Q: What does r²SCAN give for TiCo4Ga3 in No. 229?
A: The cell volume per atom is 12 Å3/atom.

Task: estimate the r²SCAN result for Li3Cu13 in Amm2.
Answer: cell volume per atom 12 Å3/atom

Q: What does r²SCAN give for Gd2O2Te in I4/mmm?
A: The cell volume per atom is 20 Å3/atom.
Experiment gives it a volume of 19.67 Å³/atom (diffraction).

Task: estimate the rev-vdW-DF2 result for LaSnO in P4/nmm.
Answer: cell volume per atom 23 Å3/atom

Task: estimate the r2SCAN+rVV10 result for NaInS2 in No. 166 (spin polarization neglected).
Answer: cell volume per atom 21 Å3/atom
As measured, NaInS2 (R-3m) has a volume of 20.76 Å³/atom (diffraction).

Task: estimate the r²SCAN result for Pd3Pb in Pm-3m.
Answer: cell volume per atom 17 Å3/atom
In experiments on Pd3Pb (Pm-3m), the volume is 16.16 Å³/atom (diffraction).

Q: What does HSE give for CaGa2O4 in Pna21?
A: The cell volume per atom is 13 Å3/atom.
In the lab, it shows a volume of 12.69 Å³/atom (diffraction).

Q: What does r2SCAN+rVV10 give for LaAs2P3 in P21/m?
A: The cell volume per atom is 22 Å3/atom.

Task: estimate the r2SCAN+rVV10 result for CdSn2Te3 in P-3m1.
Answer: cell volume per atom 30 Å3/atom

Q: What does r²SCAN give for SrBi2O6 in No. 162?
A: The cell volume per atom is 16 Å3/atom.
As measured, SrBi2O6 (P-31m) has a volume of 15.77 Å³/atom (diffraction).

Q: What does r²SCAN give for Ce5Ge3C in No. 193?
A: The cell volume per atom is 24 Å3/atom.

Task: estimate the r²SCAN result for La2Pd5Ge2 in P4/mmm.
Answer: cell volume per atom 19 Å3/atom

Q: What does r²SCAN give for SrHfGeO5 in C2/c?
A: The cell volume per atom is 14 Å3/atom.

Task: estimate the r²SCAN result for ScAlB3 in Cmcm.
Answer: cell volume per atom 10 Å3/atom

Q: What does r²SCAN give for YNb15B16 in No. 35?
A: The cell volume per atom is 12 Å3/atom.

Q: What does HSE give for Ga4SnO8 in No. 12?
A: The cell volume per atom is 12 Å3/atom.